r²SCAN+U run on ZnCrF5 (space group C2/c), (110) surface (remark: perhaps lowered by a distortion) finished: surface energy = 0.53 J/m2
DFT (r2SCAN) run on ZrMoN2 (space group P4/mmm) finished: magnetic moment = 0.00 μB/atom
r²SCAN+rVV10 run on ScRhGe (space group P6̄2m) finished: shear modulus = 81 GPa, Young's modulus = 208 GPa
DFT (r2SCAN) run on DyNiAl₂ (space group Cmcm) finished: formation energy = -0.69 eV/atom
DFT (r2SCAN) run on Cu₂ZnCl₄ (101) (space group I4̄2m) finished: surface energy = 0.13 J/m2
DFT (r2SCAN) run on aphthitalite (tripotassium sodium disulfate) finished: bulk modulus = 38 GPa
DFT (r2SCAN) run on LiTiCoSi (space group F-43m) finished: formation energy = -0.59 eV/atom
DFT (r2SCAN) run on Co2TiGe (space group Fm-3m) finished: formation energy = -0.50 eV/atom [measured: formation enthalpy = -237.2 kJ/mol (powder, 298 K, high-temperature direct synthesis calorimetry)]
r²SCANh run on LuInO₃ (space group Ibca) finished: formation energy = -2.84 eV/atom
DFT (r2SCAN) run on europium manganite (space group Pnma) (remark: the magnetic order is undecided) finished: magnetic moment = 0.57 μB/atom
DFT (r2SCAN) run on sodalite-type Sr₄Al₆O₁₂S finished: density = 3.07 g/cm³, energy above competing phases = 9 meV/atom, cohesive energy = 6.10 eV/atom
diffusion Monte Carlo on cohesion (with LDA's fixed nodes, against r²SCAN) run on Ca₄N₂BrF (space group R3̄m) finished: correction by diffusion Monte Carlo to the cohesive energy = -0.13 eV per atom